{"formula": "Ru3RhSb9Te3", "sg": "R3, no. 146", "case": "temperature: 300, grain: 50", "xc": "r2SCAN meta-GGA", "lattice contribution to the c-axis thermal conductivity at 300 K from Boltzmann transport theory at the r2SCAN level [W/mK]": 12.27, "proportion of κ_lat remaining with grain-boundary scattering in 50 nm grains at 300 K (r²SCAN meta-GGA) [%]": 30}
{"formula": "Cs2InAlSe4", "sg": "C2/c, no. 15", "case": "temperature: 300", "xc": "r2SCAN meta-GGA", "lattice contribution to the c-axis thermal conductivity at 300 K from Boltzmann transport theory at the r2SCAN level [W/mK]": 0.32}
{"formula": "CuAs2", "sg": "Pca21, no. 29", "case": "temperature: 300", "xc": "r2SCAN meta-GGA", "lattice contribution to the c-axis thermal conductivity at 300 K from Boltzmann transport theory at the r2SCAN level [W/mK]": 1.40}
{"formula": "Si2TeS", "sg": "P1, no. 1", "case": "temperature: 300", "xc": "r2SCAN+rVV10", "lattice contribution to the c-axis thermal conductivity at 300 K from Boltzmann transport theory at the r2SCAN level [W/mK]": 1.90}
{"formula": "BaSi4O9", "sg": "P-6c2", "case": "temperature: 300", "xc": "r2SCAN meta-GGA", "lattice contribution to the c-axis thermal conductivity at 300 K from Boltzmann transport theory at the r2SCAN level [W/mK]": 8.46}
{"formula": "Hg2CdZnS4", "sg": "I-4, no. 82", "case": "temperature: 300", "xc": "r2SCAN+rVV10", "lattice contribution to the c-axis thermal conductivity at 300 K from Boltzmann transport theory at the r2SCAN level [W/mK]": 0.70}
{"formula": "BaSrHgGe", "sg": "F-43m, no. 216", "case": "temperature: 300", "xc": "r2SCAN meta-GGA", "lattice contribution to the c-axis thermal conductivity at 300 K from Boltzmann transport theory at the r2SCAN level [W/mK]": 0.66}
{"formula": "CsHgAlSe3", "sg": "C2/c, no. 15", "case": "temperature: 300", "xc": "r2SCAN meta-GGA", "lattice contribution to the c-axis thermal conductivity at 300 K from Boltzmann transport theory at the r2SCAN level [W/mK]": 0.46}
{"formula": "Al2CS", "sg": "P-3m1, no. 164", "case": "temperature: 300", "xc": "r2SCAN+rVV10", "lattice contribution to the c-axis thermal conductivity at 300 K from Boltzmann transport theory at the r2SCAN level [W/mK]": 3.79}
{"formula": "Cs2Rb2KTlCd2Ga2Se8", "sg": "P21, no. 4", "case": "temperature: 300", "xc": "r2SCAN meta-GGA", "lattice contribution to the c-axis thermal conductivity at 300 K from Boltzmann transport theory at the r2SCAN level [W/mK]": 0.21}
{"formula": "RhSnSbO6", "sg": "P42nm", "case": "temperature: 300", "xc": "r2SCAN meta-GGA", "lattice contribution to the c-axis thermal conductivity at 300 K from Boltzmann transport theory at the r2SCAN level [W/mK]": 43.56}
{"formula": "Sc2PtB3C3Bi", "sg": "R3, no. 146", "case": "temperature: 300", "xc": "r2SCAN meta-GGA", "lattice contribution to the c-axis thermal conductivity at 300 K from Boltzmann transport theory at the r2SCAN level [W/mK]": 3.84}
{"formula": "PaBeCSb", "sg": "P4/nmm, no. 129", "case": "temperature: 300", "xc": "r2SCAN meta-GGA", "lattice contribution to the c-axis thermal conductivity at 300 K from Boltzmann transport theory at the r2SCAN level [W/mK]": 1.57}
{"formula": "CuBeAuGeTe4", "sg": "I-4, no. 82", "case": "temperature: 300", "xc": "r2SCAN+rVV10", "lattice contribution to the c-axis thermal conductivity at 300 K from Boltzmann transport theory at the r2SCAN level [W/mK]": 1.60}
{"formula": "CdInPS", "sg": "R3m, no. 160", "case": "temperature: 300", "xc": "r2SCAN meta-GGA", "lattice contribution to the c-axis thermal conductivity at 300 K from Boltzmann transport theory at the r2SCAN level [W/mK]": 17.90}
{"formula": "CdZnSb2", "sg": "P21/c, no. 14", "case": "temperature: 300", "xc": "r2SCAN+rVV10", "lattice contribution to the c-axis thermal conductivity at 300 K from Boltzmann transport theory at the r2SCAN level [W/mK]": 1.24}
{"formula": "ScSbO4", "sg": "I41md, no. 109", "case": "temperature: 300", "xc": "r2SCAN meta-GGA", "lattice contribution to the c-axis thermal conductivity at 300 K from Boltzmann transport theory at the r2SCAN level [W/mK]": 22.09}
{"formula": "MgAl2SiAs4", "sg": "I-4", "case": "temperature: 300", "xc": "r2SCAN meta-GGA", "lattice contribution to the c-axis thermal conductivity at 300 K from Boltzmann transport theory at the r2SCAN level [W/mK]": 32.31}
{"formula": "rhombohedral Bi2Te3", "sg": "R-3m", "case": "temperature: 300", "experiment": "thermal conductivity = 1.29 W/(m K) (single crystal, along c)", "xc": "r2SCAN+rVV10", "lattice contribution to the c-axis thermal conductivity at 300 K from Boltzmann transport theory at the r2SCAN level [W/mK]": 0.74}
{"formula": "lime (CaO)", "case": "temperature: 300", "experiment": "thermal conductivity = 30 W/(m K) (300 K)", "xc": "r2SCAN meta-GGA", "lattice contribution to the c-axis thermal conductivity at 300 K from Boltzmann transport theory at the r2SCAN level [W/mK]": 28.24}
{"formula": "MgW2O6", "sg": "P42/mnm, no. 136", "case": "temperature: 300", "xc": "r2SCAN meta-GGA", "lattice contribution to the c-axis thermal conductivity at 300 K from Boltzmann transport theory at the r2SCAN level [W/mK]": 8.45}
{"formula": "GaSe3", "sg": "P-1, no. 2", "case": "temperature: 300", "xc": "r2SCAN+rVV10", "lattice contribution to the c-axis thermal conductivity at 300 K from Boltzmann transport theory at the r2SCAN level [W/mK]": 0.45}
{"formula": "MgS", "sg": "F-43m", "case": "temperature: 300, grain: 20", "xc": "r2SCAN+rVV10", "lattice contribution to the c-axis thermal conductivity at 300 K from Boltzmann transport theory at the r2SCAN level [W/mK]": 42.03}
{"formula": "LiMgAlF6", "sg": "P-31c, no. 163", "case": "temperature: 300", "xc": "r2SCAN meta-GGA", "lattice contribution to the c-axis thermal conductivity at 300 K from Boltzmann transport theory at the r2SCAN level [W/mK]": 7.57}
{"formula": "Cu2SiS3", "sg": "Imm2, no. 44", "case": "temperature: 300", "experiment": "Cu2SiS3 (high-temperature form, Cmc21): thermal conductivity = 2.3 W/(m K) (300 K)", "xc": "r2SCAN meta-GGA", "lattice contribution to the c-axis thermal conductivity at 300 K from Boltzmann transport theory at the r2SCAN level [W/mK]": 6.12}
{"formula": "Al6TeO12", "sg": "R-3", "case": "temperature: 300", "xc": "r2SCAN meta-GGA", "lattice contribution to the c-axis thermal conductivity at 300 K from Boltzmann transport theory at the r2SCAN level [W/mK]": 23.58}
{"formula": "Cu2CdSiTe4", "sg": "I-4, no. 82", "case": "temperature: 300", "xc": "r2SCAN meta-GGA", "lattice contribution to the c-axis thermal conductivity at 300 K from Boltzmann transport theory at the r2SCAN level [W/mK]": 3.25}
{"formula": "Mg3BiN", "sg": "P63/mmc, no. 194", "case": "temperature: 300", "xc": "r2SCAN+rVV10", "lattice contribution to the c-axis thermal conductivity at 300 K from Boltzmann transport theory at the r2SCAN level [W/mK]": 4.02}
{"formula": "Mg2SnS4", "sg": "P2/m, no. 10", "case": "temperature: 300", "xc": "r2SCAN+rVV10", "lattice contribution to the c-axis thermal conductivity at 300 K from Boltzmann transport theory at the r2SCAN level [W/mK]": 2.11}
{"formula": "TiAuIn", "sg": "F-43m, no. 216", "case": "temperature: 300", "xc": "r2SCAN meta-GGA", "lattice contribution to the c-axis thermal conductivity at 300 K from Boltzmann transport theory at the r2SCAN level [W/mK]": 13.18}
{"formula": "Hf2Ti3GeO12", "sg": "P-1, no. 2", "case": "temperature: 300", "xc": "r2SCAN meta-GGA", "lattice contribution to the c-axis thermal conductivity at 300 K from Boltzmann transport theory at the r2SCAN level [W/mK]": 2.44}
{"formula": "NaZnSnSb", "sg": "P212121, no. 19", "case": "temperature: 300", "xc": "r2SCAN meta-GGA", "lattice contribution to the c-axis thermal conductivity at 300 K from Boltzmann transport theory at the r2SCAN level [W/mK]": 1.38}